Computed values

Ca3BN2Br3 (R32, #155), +1% equibiaxial strain in (0001); r2SCAN meta-GGA; mean electron effective mass: 0.40 electron masses
ZnSnO2 (P4mm, #99); DFT-LDA (remark: doubtful); mean electron effective mass: 0.34 electron masses
SnHf2Sr3O9 (P-3m1, #164), +0.8% equibiaxial strain in (0001); DFT (PBEsol); mean electron effective mass: 0.37 electron masses
Ga4ZnHgS8 (C2, #5); DFT (PBE); mean electron effective mass: 0.21 electron masses
LiCdF3 (Pm-3m); r2SCAN meta-GGA; mean electron effective mass: 0.34 electron masses
KO3Br (R3m), +4.5% shear strain between [0001] and [11-20]; DFT (PBEsol); mean electron effective mass: 0.73 electron masses
TlYSSe (R3m, #160); revPBE; mean electron effective mass: 1.43 electron masses
rock-salt RbI (Fm-3m, #225); DFT (PBE); mean electron effective mass: 0.34 electron masses [experiment: electron mass 0.365 mₑ (the bare band mass, the polaron's being 0.72)]
delta-GaSe; PBE+D3(BJ); mean electron effective mass: 0.11 electron masses [experiment: GaSe (hexagonal, P63/mmc): electron mass 0.5 m_e (in the basal plane)]
TaYO4 (P2_1/c, #14); DFT (PBEsol); mean electron effective mass: 0.64 electron masses
TiZnTl2S4 (C2/m, #12), shear strain of +4.5% between the [100] and [010] directions; GLLB-SC (remark: doubtful); mean electron effective mass: 0.71 electron masses
GaB5N3Sb3 (C2); r2SCAN+rVV10; mean electron effective mass: 0.54 electron masses
wurtzite AlSb; DFT (PBEsol); mean electron effective mass: 0.15 electron masses [experiment: AlSb (F-43m): electron mass 0.39 m_e (300 K)]
YScIn2N4 (Cm); r2SCAN meta-GGA; mean electron effective mass: 0.18 electron masses
GaAl2N3 (C222), at 7.5 GPa; r2SCAN meta-GGA; mean electron effective mass: 0.38 electron masses
CSi3O8 (Cmmm, #65); DFT (PBEsol); mean electron effective mass: 0.55 electron masses